First-principles data

We ran HSEsol on Ru₈Ga in I4/mmm and found that its theoretical energy band gap is 0.00 eV.
We ran HSE06+D3 on W₂MoSe₄Te₂ in P3m1 (-0.75% biaxial strain in the (0001) plane) and found that its theoretical energy band gap is 1.02 eV.
We ran LDA+SOC on yttrium sesquiselenide in P3̄m1 and found that its theoretical energy band gap is 0.91 eV.
We ran optB88-vdW on ScNb2O6 in P21 and found that its theoretical energy band gap is 0.00 eV.
We ran DFT (PBEsol) on wurtzite indium(III) antimonide (at 1 GPa) and found that its theoretical energy band gap is 0.00 eV. In experiments on InSb (sphalerite, F-43m) at ambient pressure, the band gap is 0.18 eV (at Γ).
We ran DFT-LDA on manganese(II) selenide in P6₃/mmc (remark: not the ground state) and found that its theoretical energy band gap is 0.00 eV. In the lab, MnSe (NaCl type, Fm-3m) shows a band gap of 2.5 eV.
When Ga₂Al₈P₄Sb₅As in C2 is calculated with r2SCAN meta-GGA, the theoretical energy band gap is 1.09 eV.
We ran HSE06 hybrid DFT on La₃SnO₂ in I4/mmm and found that its theoretical energy band gap is 0.00 eV.
When As₂STe₂ in P2/m is calculated with HSE06+D3(BJ), the theoretical energy band gap is 0.56 eV.
When PtTaNbTe6 in Cm (+3% biaxial strain in the (001) plane, other dimensions held) is calculated with HSE12s, the theoretical energy band gap is 0.00 eV.
When guanajuatite (bismuth triselenide) is calculated with SG4, the theoretical energy band gap is 0.93 eV. Experimentally, Bi2Se3 (tetradymite type, R-3m) has a band gap of 0.28 eV.
When monoclinic AgCNS (-1.5% uniaxial strain along [100]) is calculated with GW (G₀W₀@r2SCAN), the theoretical energy band gap is 3.83 eV. In the lab, AgCNS (C2/c) shows a band gap of 3.4 eV (powder, nanostructure, diffuse reflectance).
When TaPbC₂ in P3m1 is calculated with r2SCAN meta-GGA, the theoretical energy band gap is 0.00 eV.
When LaNi₂Al₅ in Immm is calculated with DFT (PBEsol), the theoretical energy band gap is 0.00 eV.
When Sn₅SiN₈ in R3̄m is calculated with PBE0, the theoretical energy band gap is 2.30 eV.
We ran HSE06 hybrid DFT on RbCdSbCl6 in P312 (+2.4% biaxial strain in the (0001) plane) and found that its theoretical energy band gap is 4.23 eV.
We ran r2SCAN meta-GGA on YHfIr₂ in P4/mmm and found that its theoretical energy band gap is 0.00 eV.
We ran DD-r2SCANH on HfTiNi2Si2 in R3m (-1.5% biaxial strain in the (0001) plane) and found that its theoretical energy band gap is 0.97 eV.
When SnGe₆Se₃S₂Te₂ in Imm2 is calculated with HSE06 hybrid DFT, the theoretical energy band gap is 0.32 eV.
When Al₆As₃Sb₂Bi in C2/m is calculated with DFT (PBEsol), the theoretical energy band gap is 0.00 eV.
We ran r2SCAN meta-GGA on Mg₅S₃Se₂ in Cm and found that its theoretical energy band gap is 3.53 eV.
We ran HSE06 hybrid DFT on AgCu in P4/mmm (+2% uniaxial strain along [100]) and found that its theoretical energy band gap is 0.00 eV.
We ran DFT-LDA on CrPt₆Cu in Fm3̄m (at 6 GPa) and found that its theoretical energy band gap is 0.00 eV.
We ran r2SCAN meta-GGA on Ta2NbB4 in Immm and found that its theoretical energy band gap is 0.00 eV.
We ran HSE06 hybrid DFT on DyPtPb in F4̄3m (remark: not the ground state) and found that its theoretical energy band gap is 0.00 eV.
When ilmenite zinc metastannate (+2.25% shear strain between [11-20] and [0001]) is calculated with DFT (PBEsol), the theoretical energy band gap is 1.47 eV. Measurements on unstrained ZnSnO3 (R-3) find a band gap of 3.7 eV (powder, optical absorption).
When PuIn2 in Cmmm (+1.5% biaxial strain in the (100) plane) is calculated with r2SCAN meta-GGA (remark: not the ground state; doubtful: it relaxed to a cell whose proportions differ from the given one's by over 8%), the theoretical energy band gap is 0.00 eV.
We ran HSE06 hybrid DFT on AuCu₂Mg in I4̄m2 and found that its theoretical energy band gap is 0.00 eV.
We ran r2SCAN+rVV10 on Ca₂CdZnO₂S₂ in P3m1 and found that its theoretical energy band gap is 2.44 eV.
When Zr₂Ti₂Si₃GeTe₄ in Fmm2 is calculated with rev-vdW-DF2, the theoretical energy band gap is 0.00 eV.
We ran WC on In₄P₂AsSb in Pmm2 and found that its theoretical energy band gap is 0.00 eV.
We ran r2SCAN-L on Hf₃Pd₂Al₃ in P6̄2m (-3% uniaxial strain along [1-100], other dimensions held) and found that its theoretical energy band gap is 0.00 eV.